Simulation summary

Al4InP3As2 (No. 8) by PET-OMat-S (machine-learned potential) => formation energy -0.49 eV per atom
ThTc2Si2 (I4/mmm), Y substituting for Th, under +1.6% of biaxial strain in the (001) plane (on the ordered crystal's own axes), 1 in 5 by GGA-PBEsol => lattice constant a 4.259 Å, lattice constant c 9.604 Å, mean distance from the doped site to its 18 nearest neighbours 3.266 Å, change in volume per atom -0.309 %
SnSi2Ge3 (Cmc21) by PW91 (remark: doubtful: it includes the strain energy of another functional's geometry) => formation energy 0.05 eV per atom
Y2Pd2Pb intermetallic (No. 127), (100) facet, 7.7-Å-thick slab by GGA-PBEsol => work function 3.28 eV
CdMg3S3Se (R3m) by r²SCAN+rVV10 => mean electron effective mass 0.24 electron masses
Li3Bi (lithium bismuthide), slab model of the (0001) surface, thickness ≈ 8 Å by r2SCAN meta-GGA => electron affinity 1.85 eV
monoclinic PdBi2 by SevenNet-l3i5 (machine-learned potential) => volume 26.1 Å³ per atom [observed: volume 24.95 Å³/atom (diffraction)]
PbTiO3 (lead titanate) (No. 140) by SevenNet-0 (machine-learned potential) => formation energy -2.33 eV per atom [observed: PbTiO3 (macedonite, P4mm): formation enthalpy -1198.7 kJ/mol, or -2.4847 eV/atom (298.15 K)]
Hf2Au intermetallic, slab model of the (110) surface, approx. thickness 9 Å, Cd instead of the outermost Au by GGA-PBEsol (remark: doubtful) => height between the outermost atoms 8.108 Å
PtSnS2Se2 (No. 6), isolated sheet, 1 ML by GGA-PBEsol (remark: doubtful: it includes the strain energy of another functional's geometry) => cleavage energy 0.15 J/m²
ScInAl2N4 (P3m1), (11-20) surface, 8.3 Å film by B3LYP => calculated band gap 2.84 eV
HfSi4C5 (I-4), (100) surface, 14.1 Å film by DFT-LDA => ionization potential 5.35 eV